Calculated properties

Compound; Space group; System; Theory; Remark; Result; experiment
ScAlO3; R3c; +3% biaxial strain in the (0001) plane, other dimensions held; rigid-ion Morse (force field); -; softest optical mode frequency at q = 0 (negative if unstable) 171.9 cm-1; -
AlGaPSb; P3m1; -; MACE-MPA-0 (machine-learned potential); -; volume per atom 25 Å3/atom; -
Rh; P63/mmc; -; r2SCAN; -; volume per atom 14 Å3/atom; Rh (Fm-3m): volume = 13.75 Å³/atom (diffraction)
GaCuAsBr; I2_12_12_1; uniaxial [100] strain of -1.5%; PBE; -; ⟨ε⊥⟩ 0.555 %; -
ordered Sc0.5Ga0.5N; P4/mmm; same cell size and shape as ScInN2; PBE; -; "modulus of rigidity (Hill average) 75.27 GPa; VRH Young's modulus 179.2 GPa; C11 250.6 GPa; C12 -32.29 GPa; C13 75.70 GPa; C33 129.2 GPa"; -
rock-salt MnS; -; -; PBE; not the ground state; magnetic moment per atom 2.3 μB per atom; -
MoSSe; P6_3mc; uniaxial [1-100] strain of +0.8%; PBE+D3(BJ); -; "mh* (harmonic average over directions) 0.779 mₑ; E(ε) − E(0) 0.641 meV atom⁻¹; uniaxial stress (tension positive) 1.533 GPa"; -
Cu3Ni4Co3; P3m1; (0001) biaxial strain, ε = +1%; r2SCAN; -; "a-axis length 2.500 Å; c-axis length 20.30 Å; crystallographic density Dx 9.101 g/cc; mean nearest-neighbour (NN) spacing 2.466 Å; minimum first-shell coordination distance d_min of Ni 2.448 Å; maximum distance from Ni to its first-shell neighbors 2.529 Å"; -
TiTaAl6; Cmmm; -1.5% biaxial strain in the (010) plane; r2SCAN; -; "DOS within ~0.2 eV of EF 0.254 states/eV per atom; E(ε) − E(0) 7.421 meV atom⁻¹; mean in-plane stress (negative in compression) -5.172 GPa"; -
Pd6PtFe7; P4/mmm; -; EAM (force field); -; "modulus of rigidity (Hill average) 55.86 GPa; VRH Young's modulus 151.8 GPa; C11 275.4 GPa; C12 109.3 GPa; C13 161.0 GPa; C33 202.3 GPa"; -
paraelectric LiNbO3; R-3c; +3% biaxial strain in the (0001) plane; WC; -; "E(ε) − E(0) 15.03 meV atom⁻¹; mean in-plane stress (negative in compression) 7.026 GPa"; -
cubic TiSrO3; -; -; r2SCAN; -; "softest optical mode frequency at q = 0 (negative if unstable) -84.39 cm-1; direction-averaged optical dielectric constant 5.637; isotropically averaged refractive index n(λ → ∞) 2.374; refractive index difference ne − no 0.000"; "electronic permittivity = 6.2 (from n squared), refractive index = 2.49 (average index); TiSrO3 (phase not stated): size of the birefringence = 0.001 (single crystal, 99% 18O-substituted, ferroelectric, approximate low-temperature maximum, zero field, rotating analyzer)"
Ta3CN2; R32; -; LDA; -; "crystallographic density Dx 15.09 g/cc; mean nearest-neighbour (NN) spacing 2.216 Å; a-axis length 5.100 Å; c-axis length 8.542 Å; average Ta-site bond length (6 nearest neighbors) 2.217 Å"; -
FeBiO3; R3c; spin-restricted; PBEsol; -; "a-axis length 5.424 Å; c-axis length 12.88 Å; crystallographic density Dx 9.498 g/cc; mean nearest-neighbour (NN) spacing 2.013 Å"; "FeBiO3 (R3c): density = 8.37 g/cm³; FeBiO3 (rhombohedrally distorted perovskite, R3c): a = 5.578, c = 13.868 Å (hexagonal setting)"
FeNi; P4/mmm; on the lattice of FePt; LAK; -; "DOS within ~0.2 eV of EF 0.927 states/eV per atom; spin polarization near the Fermi level -70.78 %; largest atomic spin magnetic moment 3.318 Bohr magnetons"; unstrained FeNi (alloy, Fm-3m): ordered moment = 2.6 μB (for Fe, neutron diffuse scattering)
YLaO3; P3m1; (10-10) biaxial strain, ε = +4.5%; LDA; -; effective mass of electrons 0.98 mₑ; -
SnF4; I4/mmm; +1.6% biaxial strain in the (001) plane, other dimensions held; LDA; -; effective mass of electrons 0.55 mₑ; -
GeNiSi; F-43m; -; PBE; without LO-TO splitting; highest phonon wavenumber at q = 0 (without LO–TO splitting) 262 cm-1; -
ZrMo2ReS8; P3m1; +2.4% biaxial strain in the (0001) plane, other dimensions held; GFN1-xTB (tight binding); doubtful: it relaxed to a cell whose proportions differ from the given one's by over 8%; "DOS within ~0.4 eV of EF 0.276 states/eV per atom; E(ε) − E(0) 12.17 meV atom⁻¹; mean in-plane stress (negative in compression) 4.234 GPa"; -
CuNiV; Imm2; -; PBEsol; -; "a-axis length 2.503 Å; unit-cell parameter b 3.625 Å; c-axis length 7.519 Å; crystallographic density Dx 8.429 g/cc; mean nearest-neighbour (NN) spacing 2.484 Å; minimum first-shell coordination distance d_min of Ni 2.503 Å"; -
NaMgHBr2; Pmmm; -; PBEsol+D3(BJ); -; enthalpy of formation -1.3 eV/atom; -
Bi2RuFeO6; R3; +0.5% biaxial strain in the (0001) plane; MACE-MPA-0 (machine-learned potential); -; volume per atom 13 Å3/atom; -
D022 Al3V; -; -; PW91; -; theoretical Eg 0.0 eV; -
TiNiSi4; Amm2; -; LDA; doubtful: it includes the strain energy of another functional's geometry; enthalpy of formation -0.3 eV/atom; -
Sr2FeO3Cl; P4/nmm; spins alternating (100) planes; r2SCAN; -; largest atomic spin magnetic moment 3.920 Bohr magnetons; Sr2FeO3Cl (P4/nmm): ordered moment = 3.929 μB (for Fe, 4 K, neutron powder diffraction)
In3GaSe4; P3m1; -; PET-MAD-S 1.6+D3(BJ) (machine-learned potential); -; C44 8.92 GPa; -
ZnCaO2; Cmmm; -; LDA; without LO-TO splitting; highest phonon wavenumber at q = 0 (without LO–TO splitting) 587 cm-1; -
Ga2Al3As4Sb; R3m; -; PBEsol; -; enthalpy of formation -0.3 eV/atom; -
Zr2VF11; Ibam; -; PBE+U; -; largest atomic spin magnetic moment 1.890 Bohr magnetons; -
Al4P2AsSb; Cm; -; mBJ; -; theoretical Eg 1.5 eV; -
GeSb2Te4; I-4m2; at 3 GPa; PET-OMAD-S (machine-learned potential); -; volume per atom 29 Å3/atom; -
GaAlN2; P3m1; -; MACE-MPA-0 (machine-learned potential); -; volume per atom 11 Å3/atom; -